{"compound": "layered perovskite Sr2RuO4", "space_group": "I4/mmm", "system": "(001) in-plane biaxial strain of -0.8%", "method": "MACE-MPA-0 (machine-learned potential)", "volume [Å³/atom]": 13.9, "observed": "unstrained Sr2RuO4 (I4/mmm): volume = 13.56 Å³/atom (diffraction)"}
{"compound": "Ti2YScO6", "space_group": "P3m1", "method": "PBE", "lattice constant a [Å]": 3.417, "lattice constant c [Å]": 11.28, "density [g/cm³]": 4.739, "mean distance to the nearest neighbour [Å]": 2.110, "shortest distance from Ti to its first shell of neighbours [Å]": 2.001, "longest distance from Ti to its first shell of neighbours [Å]": 2.084}